Simulation summary

r2SCAN+rVV10 gives Cs3(CO3)F [R-3c] a density of 4.56 g/cm³, an energy above competing phases of 11 meV/atom and a cohesive energy of 4.61 eV/atom. the RPA on formation and cohesion (on r2SCAN's orbitals) predicts that Heusler FeCo₂Si (remark: from ferromagnetic hcp Co) has a formation energy by the RPA of -0.286 eV per atom. In the lab, it shows a formation enthalpy of -154 kJ/mol (powder, 298 K, high-temperature direct synthesis calorimetry). r2SCAN+rVV10 gives CdCsAs [P4/nmm] a shear modulus of 16 GPa and a Young's modulus of 39 GPa. the RPA on the volume (on r2SCAN's orbitals) predicts that alpha-V₂Zn₃O₈ has a volume by the RPA of 11.25 Å³ per atom.